Calculated properties

DFT (r2SCAN) gives Al<sub>2</sub>Ga<sub>3</sub>As<sub>5</sub> [No. 160] a formation energy of -0.5 eV/atom.
optB88-vdW gives Ge<sub>3</sub>Sb<sub>4</sub> [No. 227] a formation energy of 0.3 eV/atom.
DFT (r2SCAN) predicts that PbSnO2S [I4mm] (remark: doubtful: it includes the strain energy of another functional's geometry) has a formation energy of -1.0 eV/atom.
DFT (PBEsol) gives MoTi<sub>4</sub>N<sub>5</sub> [No. 187] a formation energy of -1.5 eV/atom.
DFT (PBEsol) predicts that AuMgP [No. 62] (remark: doubtful: it includes the strain energy of another functional's geometry) has a formation energy of -0.3 eV/atom.
DFT-LDA predicts that Lu4Y2O9 [R3] (remark: doubtful: it includes the strain energy of another functional's geometry) has a formation energy of -3.9 eV/atom.
revPBE predicts that Pb2SrInO6 [Fm-3m] has a formation energy of -0.8 eV/atom.
PET-OMAD-S+D3(BJ) (machine-learned potential) gives AlNaSi<sub>2</sub>N<sub>4</sub> [No. 82] a formation energy of -1.2 eV/atom.
vdW-DF-C09 predicts that SnGeS2 [P1] has a formation energy of -0.7 eV/atom.
DFT (PBE) gives a 2D sheet of SnHfSe<sub>4</sub> a formation energy of -0.8 eV/atom.
DFT (PBE) gives HfAl<sub>2</sub>SrO<sub>6</sub> [No. 44] a formation energy of -3.0 eV/atom.
MACE-MPA-0 (machine-learned potential) predicts that Ti<sub>2</sub>LuLaO<sub>6</sub> [No. 123] has a formation energy of -3.2 eV/atom.
LAK predicts that AuCuSnBi [P3m1] (remark: doubtful: it includes the strain energy of another functional's geometry) has a formation energy of 0.1 eV/atom.
PBE+U predicts that MnMg<sub>3</sub>Cs<sub>4</sub>F<sub>12</sub> [No. 166] has a formation energy of -3.4 eV/atom.
DFT (PBEsol) gives Sn<sub>4</sub>InCuAu<sub>2</sub> [No. 10] a formation energy of -0.1 eV/atom.
PET-OMat-S+D3(BJ) (machine-learned potential) gives Al5P3As2 [R3m] a formation energy of -0.5 eV/atom.
MACE-MPA-0 (machine-learned potential) gives NbBiY<sub>2</sub>O<sub>7</sub> [No. 74] a formation energy of -2.9 eV/atom.
In experiments on IrSi (Pnma), the formation enthalpy is -128.8 kJ/mol (powder, high-temperature direct synthesis calorimetry). DFT (PBE) predicts that MnP-type iridium monosilicide (remark: doubtful: it includes the strain energy of another functional's geometry) has a formation energy of -0.6 eV/atom.
PBE+U predicts that Ni<sub>9</sub>Gd<sub>5</sub>As<sub>4</sub>P<sub>3</sub> [No. 174] has a formation energy of -0.8 eV/atom.
DFT (PBE) predicts that InAuS<sub>2</sub> [No. 12] has a formation energy of -0.2 eV/atom.
PET-OMAD-S (machine-learned potential) predicts that V6AsN2 [P312] has a formation energy of -0.6 eV/atom.
DFT-LDA gives AgInO [No. 111] (remark: doubtful: it includes the strain energy of another functional's geometry) a formation energy of -0.3 eV/atom.
Experimentally, PtCu3 (Pm-3m) has a formation enthalpy of -43.19 kJ/mol (powder, direct synthesis calorimetry). MS2 gives PtCu3 [R-3m] (remark: doubtful: it includes the strain energy of another functional's geometry) a formation energy of -0.1 eV/atom.
vdW-DF-cx gives Nb<sub>2</sub>Ta<sub>2</sub>HfN<sub>5</sub> [No. 166] a formation energy of -1.5 eV/atom.
DFT-LDA predicts that TaSnTiS<sub>6</sub> [No. 156] (remark: doubtful: it includes the strain energy of another functional's geometry) has a formation energy of -1.0 eV/atom.
DFT (PBE) predicts that cubic perovskite lead metastannate (remark: doubtful: it includes the strain energy of another functional's geometry) has a formation energy of -1.3 eV/atom.
DFT (PBE) gives Zn<sub>5</sub>SeTe<sub>4</sub> [No. 160] a formation energy of -0.5 eV/atom.
DFT (PBE) predicts that Ni<sub>3</sub>CdO<sub>4</sub> [No. 12] (remark: doubtful: it includes the strain energy of another functional's geometry) has a formation energy of -0.7 eV/atom.
DFT (PBEsol) predicts that NbTaAl<sub>2</sub>O<sub>8</sub> [No. 3] has a formation energy of -3.0 eV/atom.
Measurements on GeO2 (P3221) find a formation enthalpy of -550 kJ/mol (298 K, thermochemical tables). DFT (PBE) gives α-quartz germania [No. 154] a formation energy of -1.6 eV/atom.
DFT (PBEsol) gives Nb3AsP2 [Cm] (Cm order with 50% unlike pairs) a formation energy of -1.0 eV/atom.
DFT (PBE) gives Cu<sub>2</sub>FI [No. 26] a formation energy of -0.6 eV/atom.